{"formula": "delafossite cuprous aluminate", "sg": "#166", "case": "geometry: r2SCAN", "xc": "r2SCAN with independent particles and G0W0's gap", "high-frequency dielectric constant": 4.62, "measured": "electronic permittivity 5.1 (single crystal, in the basal plane, fit to refractive-index dispersion from interference fringes)"}